According to PET-OMat-S (machine-learned potential), Ni1 Rh1 Ru4 (space group P3m1) (pressurized to 7.5 GPa) has a V/N of 13.1 Å^3/atom. At the HSE06 hybrid DFT level, Cu2 La2 O5 (space group Pbam) shows a V/N of 12.4 Å^3/atom. When it is measured, the volume is 12.44 Å³/atom (10 K, diffraction). At the rVV10 level, Pt2 Re2 Se5 Te3 (space group P3m1) shows a V/N of 23.7 Å^3/atom. At the r2SCAN+rVV10 level, MgHf3Ir2NiIn2 (space group Amm2) shows a V/N of 17.7 Å^3/atom. At the PET-OMat-S (machine-learned potential) level, thortveitite-type Cu2As2O7 (uniaxial strain ∥ [001]: -0.8%) shows a V/N of 13.2 Å^3/atom. As measured, unstrained Cu2As2O7 (C2/c) has a volume of 12.40 Å³/atom (293 K, diffraction). At the HSE06 hybrid DFT level, Au1 Cu1 Pd2 Sn2 (space group P3m1) shows a V/N of 17.0 Å^3/atom. At the GGA-PBEsol level, Au6 Mn5 (space group Immm) (pressurized to 4 GPa) shows a V/N of 15.6 Å^3/atom. At the GGA-PBEsol level, Cr1 Nb3 (space group C2/m) shows a V/N of 16.0 Å^3/atom. According to HSE06 hybrid DFT, Br4 Hg1 Li2 (space group Ama2) has a V/N of 30.2 Å^3/atom. According to EAM (force field), Ag5 Au5 Pt2 (space group Pmmm) (uniaxial strain ∥ [010]: +1%) has a V/N of 16.4 Å^3/atom. According to GGA-PBEsol, Cd1 O2 Sn1 (space group I-42d) has a V/N of 17.5 Å^3/atom. According to GGA-PBEsol, Ag2 Co1 Ni2 Rh1 (space group Cm) has a V/N of 13.1 Å^3/atom. According to SevenNet-0 (machine-learned potential), Hg2 Te3 Zn1 (space group Immm) has a V/N of 27.6 Å^3/atom. According to PET-OMAD-S (machine-learned potential), WRu6 (space group Immm) has a V/N of 13.9 Å^3/atom. According to GGA-PBEsol, Co4 Ga2 Mg1 Ta1 (space group P4/mmm) has a V/N of 12.3 Å^3/atom. According to HSE06 hybrid DFT, Al3N2P (space group Cmc21) has a V/N of 12.9 Å^3/atom. According to GGA-PBEsol, C3 P2 V5 (space group R-3m) has a V/N of 10.4 Å^3/atom. According to DFT-LDA, Mo1 N3 Ti2 (space group Immm) has a V/N of 9.3 Å^3/atom. According to GGA-PBEsol, B4 Cr2 Ti1 (space group Immm) has a V/N of 8.2 Å^3/atom. According to r2SCAN meta-GGA, Nb1 Si2 Ti3 (space group Cmcm) has a V/N of 15.6 Å^3/atom. According to vdW-DF-C09, Cu1 Pb1 Sr1 (space group P6_3/mmc) has a V/N of 25.9 Å^3/atom. At the rVV10 level, Mn1 Se3 Ta1 (space group P2_1/m) shows a V/N of 21.3 Å^3/atom. At the MACE-MPA-0 (machine-learned potential) level, Cd1 O3 Zn2 (space group P3m1) (biaxially strained by +2.25% in the (10-10) plane) shows a V/N of 14.1 Å^3/atom. According to r2SCAN meta-GGA, Mo8 W1 (space group I4/mmm) has a V/N of 15.7 Å^3/atom. At the GGA-PBEsol level, Ce1 Cu2 La1 Sn2 (space group P-6m2) shows a V/N of 23.1 Å^3/atom. At the r2SCAN meta-GGA level, rammelsbergite (NiAs2) (space group Pnnm) (biaxially strained by +2.25% in the (001) plane) shows a V/N of 16.6 Å^3/atom. In experiments on unstrained NiAs2 (Pnnm), the volume is 16.29 Å³/atom (diffraction). At the r2SCAN meta-GGA level, Fe3N2 (space group I4/mmm) (no spin) shows a V/N of 8.8 Å^3/atom. According to r2SCAN+D3(BJ), C4H5N3O5 (space group P-1) (biaxially strained by -1.2% in the (001) plane) has a V/N of 9.3 Å^3/atom. Experimentally, unstrained C4H5N3O5 (P-1) has a volume of 9.84 Å³/atom (170 K, diffraction). At the HSE12 level, HfZr3Mo2Si4 (space group Amm2) (+2% biaxial strain in the (001) plane) shows a V/N of 17.3 Å^3/atom. According to PET-OMat-S (machine-learned potential), Sr2CN2H2 (space group P-3m1) has a V/N of 17.2 Å^3/atom. At the HSE06+D3(BJ) level, C10H6N2O4 (space group P-1) (pressurized to 1.5 GPa) shows a V/N of 9.3 Å^3/atom. When C10H6N2O4 (P-1) at ambient pressure is measured, the volume is 10.78 Å³/atom (diffraction). At the MACE-MPA-0 (machine-learned potential) level, Na2 Nb1 O6 Ta1 (space group R3) shows a V/N of 12.4 Å^3/atom.